Computed values

- Ag2CdSiSe3Te [Cm], at 1 GPa: PBEsol volume 26 Å³/atom
- Ni2PtFe2Mn [Pmmm, No. 47]: SevenNet-l3i5 (machine-learned potential) (remark: doubtful: it relaxed to a cell whose proportions differ from the given one's by over 8%) lowest optical phonon at the zone centre (negative if imaginary) 75.72 cm⁻¹
- Ti3C2Si MAX phase, (10-10)-plane biaxial strain: +3%: HSEsol volume 12 Å³/atom; vs experimental value: unstrained Ti3C2Si (P63/mmc): volume = 11.96 Å³/atom (diffraction)
- Pb2NbIrO6 [Fm-3m]: PBEsol volume 13 Å³/atom